Calculated properties

- tetragonal BaTi2SnS6 in P4/mmm, tetragonal: SCAN calculated bandgap 0.00 eV
- hexagonal GaSe in P6_3/mmc, hexagonal, under biaxial strain of +3% in the (11-20) plane: rev-vdW-DF2 mean atomic volume 22.5 Å^3/atom; vs lab value: unstrained GaSe (P-6m2): volume = 24.14 Å³/atom (diffraction)
- monoclinic ordered Hf0.5Zr0.5O2 in Pc, monoclinic, under biaxial strain of +1% in the (010) plane: GGA-PBEsol average electron effective mass 1.91 m_0
- NiAs-type MoN in P6_3/mmc, hexagonal, under biaxial strain of +1.5% in the (11-20) plane: r²SCAN calculated bandgap 0.00 eV; vs lab value: unstrained MoN (P63mc): band gap = 0 eV (a metal, no gap)
- orthorhombic Au2Cu2In3Sn in Pmm2, orthorhombic, under biaxial strain of -0.5% in the (001) plane: GGA-PBE distance from Cu to its farthest first-shell neighbor 2.875 Å, strain perpendicular to the (001) plane 0.465 %
- cubic HgI in Fm-3m, cubic: rev-vdW-DF2 heat of formation -0.32 eV per atom; vs lab value: Hg2I2 (I4/mmm): formation enthalpy = -121.3 kJ/mol, or -0.3143 eV/atom (298 K)
- tetragonal MnFeNi6 in P4/mmm, tetragonal, +1.2% axial strain in the [001] direction: MEAM (force field) E(ε) − E(0) 0.706 meV per atom, uniaxial stress (tension positive) 1.676 GPa
- monoclinic GeSi2S in Cm, monoclinic, under 1.5 GPa: DFT-LDA mean atomic volume 20.0 Å^3/atom
- cubic Pt2BeGa in Fm-3m, cubic: GGA-PBEsol mean atomic volume 13.1 Å^3/atom
- trigonal GeSi5 in P3m1, trigonal, under 4 GPa: GFN1-xTB (tight binding) mean atomic volume 21.4 Å^3/atom
- rhombohedral LiAgTa2O6 in R32, rhombohedral, under biaxial strain of +1.5% in the (0001) plane: PET-OMat-S (machine-learned potential) E(ε) − E(0) 3.642 meV per atom, average in-plane stress (tensile positive) 3.220 GPa
- NiO, isolated sheet, in-plane strain: -2%, biaxial: PET-OMat-S (machine-learned potential) (remark: without LO-TO splitting) highest Γ-point phonon frequency 591 cm-1
- trigonal WRu2 in P-3m1, trigonal: DFT-LDA lowest ω_opt(Γ) (< 0 if imaginary) -101.2 cm-1
- orthorhombic RuCoPtSi6 in Cmcm, orthorhombic: MACE-MPA-0 (machine-learned potential) bulk modulus K 149 GPa
- trigonal RhAl in P3m1, trigonal: GGA-PBEsol D_calc 7.559 g cm⁻³, mean nearest-neighbor separation 2.479 Å, cell length a 2.810 Å, lattice parameter c 8.348 Å, average distance from the Al site to its 12 nearest neighbors 2.736 Å; vs lab value: RhAl (Pm-3m): density = 8.1 g/cm³ (X-ray)
- orthorhombic Hf2TiVN4 in Cmmm, orthorhombic, under biaxial strain of +1% in the (001) plane: MACE-MPA-0 (machine-learned potential) mean atomic volume 10.8 Å^3/atom
- gamma′-Fe4C in Pm-3m, cubic, collinear AFM, moments changing sign from one (111) plane to the next: GGA-PBE magnetic moment per atom 0.00 μB/atom
- monoclinic ordered MgGa0.5Al1.5O4 in C2/m, monoclinic, -2.4% (100) biaxial strain, out-of-plane dimension fixed: GGA-PBE average electron effective mass 0.35 m_0
- rhombohedral ordered In0.5Al0.5N in R3m, rhombohedral: mBJ harmonic mean of the directional hole effective masses 0.615 m_0
- monoclinic MgCd3Zn2O6 in Cm, monoclinic, under biaxial strain of +1.6% in the (001) plane: PBEsol+U calculated bandgap 0.45 eV
- monoclinic Ba2VOF6 in Cc, monoclinic: PBE+U highest spin moment of any atom 1.040 Bohr magnetons
- K2AuInI6 in P4/mmm: r²SCAN+rVV10 (remark: doubtful) electronic DOS in a window of about ±0.2 eV centered on the Fermi energy 0.102 states/eV per atom
- NiO8Cl2, sheet: HSE E_vac − E_CBM 4.44 eV
- monoclinic SnCdO2 in P2_1/m, monoclinic: PBEsol0 (remark: doubtful) calculated smallest valence-to-conduction band gap at the same k-point 2.345 eV